DFT results

Y2MoO6 in I-42m | hybrid DFT (HSE06) | volume: 14.1 Å³ per atom; vs measured: Y2MoO6 (C2/c): volume 12.70 Å³/atom (diffraction)
InAl2B2N5 in Imm2, [001] axis strained uniaxially by -1.5% | MACE-MPA-0+D3(BJ) (machine-learned potential) (remark: without LO-TO splitting) | highest zone-center phonon: 893 cm⁻¹
LiTaPtHg in F-43m | HSE12s | volume: 15.7 Å³ per atom
CaAl2B2O7 in R32 | DFT (LDA) (remark: doubtful: it includes the strain energy of another functional's geometry) | formation energy: -3.18 eV per atom